Computed values

Within r2SCAN, monoclinic intermetallic CsRb3Mg2Sn2 (space group Pm, No. 6) is found to have a V/N of 44 A^3/atom.

trigonal In4Al2P5As (space group P3m1, No. 156) ((0001) biaxial strain, ε_∥ = +1.6%, ε_⊥ = 0) was studied in HSEsol, where its theoretical E_g^dir equals 1.363 eV.

Within PBEsol, Ti3MoPd2 (space group P-3m1) is found to have a V/N of 15 A^3/atom.

tetragonal Hf2Si (dihafnium silicide) (space group I4/mcm, No. 140) (+3% uniaxial strain parallel to [100]) was studied in HSE06, where its DOS within ~0.2 eV of E_F equals 0.238 states/eV per atom.

monoclinic AlB2N3 (space group Cm, No. 8) (under 4.5 GPa) was studied in r²SCAN+rVV10, where its conduction-band effective mass equals 0.82 m_e.

Within DD-r²SCANH, monoclinic C18H8N4O2 (space group C2/m, No. 12) (under 1.5 GPa) is found to have a theoretical E_g^dir of 3.646 eV.

cubic scandium bismuth oxide Sc3BiO (space group Pm-3m, No. 221) was studied in HSE06, where its E_f equals -1.3 eV per atom.

Cr7Ga3 (space group C2/m) was studied in r2SCAN (remark: doubtful), where its ρ equals 6.758 g cm⁻³, its average distance from each atom to its closest neighbor equals 2.562 Å, its unit-cell edge length b equals 4.231 Å, its cell parameter along the c axis equals 5.260 Å, its β (conventional cell) equals 106.4 deg and its average nearest-neighbor distance at the 12-coordinate Cr site equals 2.748 Å.

BaPbGa4O8 (space group Pm) (on the lattice of BaPbAl4O8) was studied in r2SCAN (remark: doubtful), where its direction-averaged hole mass m_h (harmonic mean) equals 2.003 m_e.

Mg2CdHgTe4 (space group I-4) (-1.5% biaxial strain in the (001) plane) was studied in PBEsol, where its direction-averaged hole mass m_h (harmonic mean) equals 0.246 m_e, its energy relative to the unstrained structure equals 1.830 meV atom⁻¹ and its half-trace of the in-plane stress tensor (compression negative) equals -0.565 GPa.

monoclinic thallium palladium mercury chloride Tl2PdHg2Cl8 (space group C2/m, No. 12) was studied in rVV10, where its V/N equals 27 A^3/atom. Experimentally, Tl2PdHg2Cl8 (C2/m) has a volume of 27.05 Å³/atom (diffraction).

hexagonal TiS (titanium monosulfide) (space group P-6m2, No. 187) (+0.8% biaxial strain parallel to (11-20)) was studied in PET-OMAD-S (machine-learned potential), where its V/N equals 14 A^3/atom. In the lab, unstrained TiS (R-3m) shows a volume of 14.86 Å³/atom (diffraction).